DFT results

cubic ScHfRuCo in F-43m, substitutional rhodium on the cobalt site (Rh_Co), sublattice concentration 1/8 / r2SCAN+rVV10 (remark: doubtful: the cells may be in different spin or electronic states, so their differences needn't come from the stated change) / ΔE_sub -2.33 eV
orthorhombic Sc5Ga2Te in Fmmm, neutral gallium-site vacancy (V_Ga), 32-atom supercell, elemental reference states / r2SCAN+SOC (remark: doubtful: it includes the strain energy of another functional's geometry) / formation energy 2.47 eV
monoclinic LaCoAl in P21/c / SCAN+rVV10 / calculated Eg 0.00 eV
Sc2MoMn in P4mm / HSE06 / DOS within ~0.2 eV of EF 0.509 states/eV per atom / ⟨vF⟩ 2.877 10⁵ m/s
La2Pd4Ga3Si in C222, neutral Ga vacancy (5-fold site), 30-atom cell / r²SCAN / average displacement of first-nearest-neighbor atoms away from the defect site -0.121 Å / largest atomic shift in the host crystal 0.301 Å
triclinic HfTiTa2Pt2S12 in P1 / rev-vdW-DF2 (remark: doubtful: it relaxed to a cell whose proportions differ from the given one's by over 8%) / V/N 19.8 Å3/atom
cubic IrNiCuAl in F-43m, (110) slab, 8.2 Å slab / r²SCAN / DOS within ~0.2 eV of EF 0.661 states/eV per atom
trigonal Ba2SrS3 in P-3m1, substitutional lanthanum on the barium site (La_Ba), sublattice concentration 1/18 / PBEsol+D3(BJ) (remark: doubtful: it includes the strain energy of another functional's geometry) / ΔE_sub -0.04 eV
cubic Mn8Al7As in Fd-3m, dopants on mutually distant sites / PBEsol+DMFT / largest screened d-shell local moment in the paramagnetic phase 2.582 Bohr magnetons / largest instantaneous d-electron local moment 2.986 Bohr magnetons
rhombohedral Ca2Pt3Sn in R-3m, substitutional gold on the platinum site (Au_Pt), sublattice concentration 1/12 / HSE06 / DOS within ~0.4 eV of EF 0.339 states/eV per atom
monoclinic MnAlB in C2/m, neutral aluminum-site vacancy (V_Al), periodic cell with 36 atoms / PBEsol / DOS within ~0.4 eV of EF 0.571 states/eV per atom
Hf3C2 in R-3m, (11-20) surface, 6.5 Å film / PET-OMAD-S (machine-learned potential) / surface formation energy 2.81 J/m2
tetragonal TiTa8 in I4/mmm, (100) slab, 9.8 Å slab / HSE06 (remark: doubtful: it includes the strain energy of another functional's geometry) / surface formation energy 2.57 J/m2
rhombohedral KPF6 (potassium hexafluorophosphate) in R-3, (11-20) slab, 11.0 Å slab / HSE12s / EA 1.10 eV
CsTl3K4S4 in Pm / MN12-SX / absorption edge at α = 10 μm⁻¹ 2.966 eV / R(589 nm) 19.10 % / real part of the complex refractive index at 589 nm 2.553 / optical constant k at λ = 589 nm 0.001 / real part of the complex refractive index at 193 nm 1.051 / optical constant k at λ = 193 nm 1.090
TiNi4 in I4/m / PBEsol / compression modulus 214 GPa
Cu3SbSe4 in I-42m, Pt substituting for Sb, 1 in 4 / PBEsol / ΔE_sub 0.47 eV
hexagonal Rh3Sn in P63/mmc, neutral tin-on-rhodium antisite (Sn_Rh), 24-site supercell, μ_Sn at the Sn-rich limit / r²SCAN / formation energy -0.14 eV
Ta3Nb3W4Mo4 in Cmmm / PBEsol / compression modulus 253 GPa
MoCr8, (101) film, about 8 Å thick ({310} on the underlying cubic axes), with W for the outermost Cr / PBEsol / DOS within ~0.2 eV of EF 0.950 states/eV per atom
YbPd2Si, (010)-oriented slab, ~10 Å thick, outermost Pd replaced by Au / PBEsol / mean nearest-neighbour distance 2.538 Å / z_max − z_min of the atomic positions 9.576 Å / distance from a substituted site to the nearest host atom in the film 2.469 Å
rhombohedral Ag5Cu4 in R3, substitutional gold on the silver site (Au_Ag) (site 1 of 3), 20% Au-doped / r²SCAN / length of lattice vector a 4.823 Å / unit-cell edge length c 19.95 Å / mean dopant–neighbour distance over the 12 closest atoms 2.778 Å / relative change in volume per atom 0.270 %
monoclinic HgCN2 (mercuric cyanamide) in C2/m / r²SCAN / V/N 14.2 Å3/atom; vs observed: HgCN2 (P21/c): volume 15.25 Å³/atom (diffraction)
Rb2NiAs2 in Cmcm, (100) surface, 10.2 Å film / PBEsol / mean nearest-neighbour distance 2.737 Å / extent of the slab's atomic coordinates along the surface normal 9.118 Å / closest atom–atom distance 2.327 Å